DFT results

When alpha-cristobalite SiO2 [P41212] (-2% uniaxial strain along [001]) is calculated with SevenNet-l3i5 (machine-learned potential) (remark: without LO-TO splitting), the highest phonon wavenumber at q = 0 (without LO–TO splitting) is 1162 cm-1. Experimentally, unstrained SiO2 (P41212) has a highest zone-centre phonon of 1196 cm⁻¹ (powder, infrared spectroscopy). When Ru₅Rh [C2/m, No. 12] (+1.6% biaxial strain in the (001) plane) is calculated with r2SCAN, the density of states within about 0.2 eV of the Fermi energy is 1.061 states/eV per atom, the strain energy per atom is 14.97 meV/atom and the average of the two in-plane principal stresses (tension taken as positive) is 10.83 GPa. When Li₆PAs [P6̄m2, No. 187] (+1.5% biaxial strain in the (10-10) plane) is calculated with SCAN, the average volume per atom is 15.6 Å³ per atom. When Co₃NiGeSi₃ [R3, No. 146] is calculated with MACE-MPA-0 (machine-learned potential), the c44 is 90.44 GPa. We ran r2SCAN+rVV10 on Pd₃Pt₂NiGe₃ [Pm, No. 6] and found that its density of states within about 0.2 eV of the Fermi energy is 0.229 states/eV per atom. When Ba₂CaOsO₆ [Fm3̄m, No. 225] (at 12 GPa) is calculated with LDA, the magnetization M is 0.05 Bohr magnetons per atom. When Tl₈TeS₃Se₄ [P3m1, No. 156] is calculated with PBE+D3(BJ), the ΔHf is -0.12 eV per atom. When Si [I4̄3m, No. 217] (+1.2% uniaxial strain along [001]) is calculated with Stillinger-Weber (force field), the average volume per atom is 22.6 Å³ per atom. In the lab, unstrained Si (Fd-3m) shows a volume of 20.02 Å³/atom (diffraction).